GaBO3 (R-3c): theory against experiment

Volume. Measurements give 8.53 Å³/atom (100 K, diffraction). Calculations give 7.37 Å³/atom with r2SCAN.